With HSE06@PBE, we obtain for the lithium tantalum niobium oxide Li2TaNbO6 in #146 (+3% biaxial (0001) strain at constant perpendicular cell length) a theoretical band gap of 5.9 eV.
With DFT-PBEsol, we obtain for In2AlNSb2 in #119 a volume per atom of 25 Å^3/atom.
Experimentally, Ga3AlN4 (alloy, P63mc) has a band gap of 3.95 eV (film, 106 nm, 300 K, spectroscopic ellipsometry). With GW (G0W0 from PBE), we obtain for the gallium aluminum nitride Ga3AlN4 in #156 a theoretical minimum direct band gap of 3.630 eV.
With DFT-HSE06, we obtain for Y2ScInN4 in I-4m2 (+3% biaxial strain in the (001) plane) a theoretical minimum direct band gap of 1.863 eV.
Calculations on SbGa2BN4 in #8 (at a pressure of 5 GPa) with PBE+rVV10L yield a near-Fermi-level density of states (DOS, window half-width ≈ 0.2 eV) of 0.091 states/eV per atom.
When MgGa2O4 (Fd-3m) is measured, the bulk modulus is 192 GPa (spinel, single crystal, 298 K, calculated from measured stiffnesses). With GFN1-xTB (tight binding), we obtain for spinel MgGa2O4 a bulk modulus B0 of 105 GPa.
Calculations on a free-standing 2D crystal of tin platinum selenide SnPtSe4 (+2.4% in-plane uniaxial strain perpendicular to the shortest lattice vector, other dimensions fixed) with DFT-PBE yield a mean nearest-neighbour (NN) spacing of 2.580 Å, a thickness t measured between outermost atomic centres of 2.970 Å, a minimum first-shell distance around Pt of 2.546 Å and a longest center-to-vertex distance in the Pt coordination polyhedron of 2.549 Å.
Calculations on B8N7P in Fmm2 with GFN1-xTB (tight binding) yield a CBM effective mass of 0.59 m0.
With MACE-MPA-0 (machine-learned potential), we obtain for the scandium bismuth indium oxide ScBiIn2O6 in #164 a volume per atom of 14 Å^3/atom.
With DFT-PBE, we obtain for Ge2COS in Cc a CBM effective mass of 0.37 m0.
With DFT-r2SCAN, we obtain for Pd4GeSi3 in #6 (-3% equibiaxial strain in (010)) a near-Fermi-level density of states (DOS, window half-width ≈ 0.2 eV) of 0.210 states/eV per atom, a strain energy Es of 16.96 meV/atom and an average in-plane normal stress (+ tensile, − compressive) of -5.888 GPa.
Calculations on InGaN2 in P3m1 (+1.5% uniaxial strain along [1-100]) with DFT-PBEsol yield a cell parameter a of 3.388 Å, a cell parameter along the c axis of 5.484 Å, a ρ of 6.542 g/cm^3, a mean nearest-neighbour (NN) spacing of 1.995 Å, a minimum first-shell distance around In of 2.106 Å and a longest center-to-vertex distance in the In coordination polyhedron of 2.173 Å.
Calculations on Na3F2Cl in Immm (Immm order) with HSE06@PBE yield a theoretical band gap of 6.2 eV.
With PBE+D3(BJ), we obtain for AgInBr2I2 in P2/m (remark: doubtful) a mh* (harmonic average over directions) of 0.921 m0.
With DFT-PBE, we obtain for RuPb2TaO6 in Fm-3m (-3% biaxial strain in the (111) plane, other dimensions held) a near-Fermi-level density of states (DOS, window half-width ≈ 0.2 eV) of 0.319 states/eV per atom, a spin polarization around the Fermi energy of -71.16 %, a highest spin magnetic moment among all atomic sites of 0.742 μ_B, a strain energy Es of 32.07 meV/atom and an average in-plane normal stress (+ tensile, − compressive) of -13.53 GPa.
With DFT (LDA), we obtain for δ-TaN in Fm-3m (remark: without LO-TO splitting) a top zone-centre optical mode of 415 cm-1.
With DFT-PBE, we obtain for Ga3Al3P5As in Pmm2 (-1% uniaxial strain along [100]) (remark: doubtful) a CBM effective mass of 0.19 m0.
Experiment gives unstrained Ge (Fd-3m) a volume of 22.64 Å³/atom (298 K, diffraction). With DFT-PBE, we obtain for 4H-Ge in P63/mmc (+2.4% biaxial strain in the (0001) plane) a volume per atom of 25 Å^3/atom.
With DFT-HSE06, we obtain for the manganese selenide MnSe in #166 (at a pressure of 2 GPa) a highest spin magnetic moment among all atomic sites of 4.427 μ_B.
Calculations on the scandium lead tantalum oxide ScPb2TaO6 in #38 with WC (remark: doubtful: it includes the strain energy of another functional's geometry) yield a formation enthalpy of -2.4 eV per atom.
With DFT-PBEsol, we obtain for Tl2SiBrI5 in I4mm a ρ of 6.196 g/cm^3, a mean nearest-neighbour (NN) spacing of 2.791 Å, a cell parameter a of 7.681 Å, a cell parameter along the c axis of 10.46 Å and an average nearest-neighbor distance at the 12-coordinate Tl site of 3.803 Å.
Calculations on Cd4ZnSe5 in I-4m2 with PET-MAD-S 1.6 (machine-learned potential) yield a formation enthalpy of -0.8 eV per atom.
Calculations on Si3GeSn2 in #44 (-2% equibiaxial strain in (001)) with LAK (remark: doubtful: the gap is so narrow that the bands may be crossed or inverted) yield a theoretical minimum direct band gap of 0.133 eV.
As measured, unstrained H2NiO2 (beta, brucite type, P-3m1) has an ordered moment of 2 μB (powder, for Ni, neutron diffraction). Calculations on H2NiO2 in #164 (+1.5% biaxial (0001) strain at constant perpendicular cell length) with rev-vdW-DF2 yield a highest spin magnetic moment among all atomic sites of 1.590 μ_B, a strain energy Es of 1.994 meV/atom and an average in-plane normal stress (+ tensile, − compressive) of 3.445 GPa.
Calculations on La5YO9 in P3m1 with DFT-PBE yield a volume per atom of 16 Å^3/atom.
Calculations on the lead aluminum niobium oxide Pb2AlNbO6 in #123 (+2.4% equibiaxial strain in (110)) with PBE0@PBE yield a theoretical minimum direct band gap of 3.195 eV.
With MACE-MPA-0 (machine-learned potential), we obtain for the yttrium aluminum indium nitride YAlIn2N4 in #25 a volume per atom of 13 Å^3/atom.
With PET-OMAD-S (machine-learned potential), we obtain for In2PAs in #25 (+4.5% equibiaxial strain in (001)) a volume per atom of 28 Å^3/atom.
With DFT-PBEsol, we obtain for MgZnO2 in Cm (at 6 GPa) (remark: without LO-TO splitting) a top zone-centre optical mode of 584 cm-1.
Calculations on the strontium ruthenium tin oxide Sr2RuSnO6 in #87 with MACE-MPA-0 (machine-learned potential) yield a frequency of the lowest Γ-point optical mode (negative values denote imaginary frequencies) of -70.85 cm-1.
With DFT-PBE, we obtain for AlB3N2P2 in P3m1 (at 1 GPa) a cell parameter a of 2.720 Å, a cell parameter along the c axis of 12.51 Å, a ρ of 3.094 g/cm^3 and a mean nearest-neighbour (NN) spacing of 1.742 Å.
With LAK, we obtain for HfMn intermetallic in #187 (remark: not the ground state) a near-Fermi-level density of states (DOS, window half-width ≈ 0.2 eV) of 0.512 states/eV per atom, a mean Fermi velocity ⟨vF⟩ of 3.552 10⁵ m/s, a spin polarization around the Fermi energy of 4.70 % and a highest spin magnetic moment among all atomic sites of 3.945 μ_B.